Computed values

Compound; Space group; Case; Method; Atomic volume [Å3/atom]; lab value
V3Fe4Ga; R-3m; -; OFR2; 11.5; -
La5Ru2; C2/c; -; DFT-r2SCAN; 30.1; -
monoclinic Ba4Ga2O7; No. 14; -; DFT-r2SCAN; 17.5; volume = 17.47 Å³/atom (diffraction)
tetragonal LiCuIn2Te4; No. 82; -; r2SCAN+rVV10; 31.1; -
orthorhombic Sc2Pt3Si2; No. 55; -; DFT-r2SCAN; 16.0; volume = 15.87 Å³/atom (298 K, diffraction)
Ni3RuSi2; Pmc21; -; DFT-r2SCAN; 11.4; -
monoclinic AlSi3C3N; No. 6; -; SCAN; 10.3; -
tetragonal AgZn2InS4; No. 121; -; r2SCAN+rVV10; 21.6; -
rhombohedral La2SnSe; No. 166; -; DFT-r2SCAN; 32.5; -
rhombohedral HgSn(BO3)2; No. 148; -; r2SCANh; 10.9; -
Ba4LaO5; I4; -; r2SCAN+rVV10; 20.0; -
orthorhombic LuMgCrS4; No. 74; -; DFT-r2SCAN; 21.1; -
pseudobrookite-type CoTi2O5; -; -; DFT-PBEsol; 11.2; -
orthorhombic Sr3Pd2P3; No. 63; -; DFT-r2SCAN; 22.7; -
monoclinic Au2TeS2; No. 12; -; r2SCAN+rVV10; 20.7; -
cubic ordered Mg0.25Zn0.75Se; No. 215; -; DFT-r2SCAN; 23.6; -
zincblende BeTe; -; -; DFT-HSE06; 22.4; -
In4SnSe4; Pa-3; -; r2SCAN+rVV10; 28.9; -
T′-La2CuO4; I4/mmm; -; DFT-r2SCAN; 14.5; La2CuO4 (Cmce): volume = 13.58 Å³/atom (diffraction)
orthorhombic Ac2PbGe2; No. 65; no spin; r2SCAN+rVV10; 29.5; -
monoclinic ordered SnTe0.5S0.5; No. 6; -; r2SCAN+rVV10; 28.8; -
cubic Ti3CBi; No. 221; -; r2SCAN+rVV10; 15.7; -
CrSi2-type TaGe2; -; -; DFT-r2SCAN; 16.0; volume = 15.79 Å³/atom (diffraction)
monoclinic InSbS3; No. 11; -; r2SCAN+rVV10; 24.0; -
NiNb2O4(SO3)2; P-1; -; r2SCAN+U; 12.9; -
orthorhombic Ag2S; No. 63; -; HSEsol; 20.5; Ag2S (P21/c): volume = 18.95 Å³/atom (diffraction)
trigonal LaYO3; No. 156; -; DFT-r2SCAN; 15.0; -
rhombohedral Sr4SnO6; No. 167; -; DFT-r2SCAN; 15.5; -
beta-Er2Si2O7; -; -; DFT-r2SCAN; 12.7; Er2Si2O7 (P21/c): volume = 12.69 Å³/atom (diffraction)
MgCd3; P63/mmc; -; DFT (LDA); 19.5; volume = 21.22 Å³/atom (diffraction)
tetragonal LaTeCl; No. 129; -; DFT-r2SCAN; 28.8; -
triclinic NaCa3MgFeSi4O14; No. 1; -; DFT-r2SCAN; 12.8; -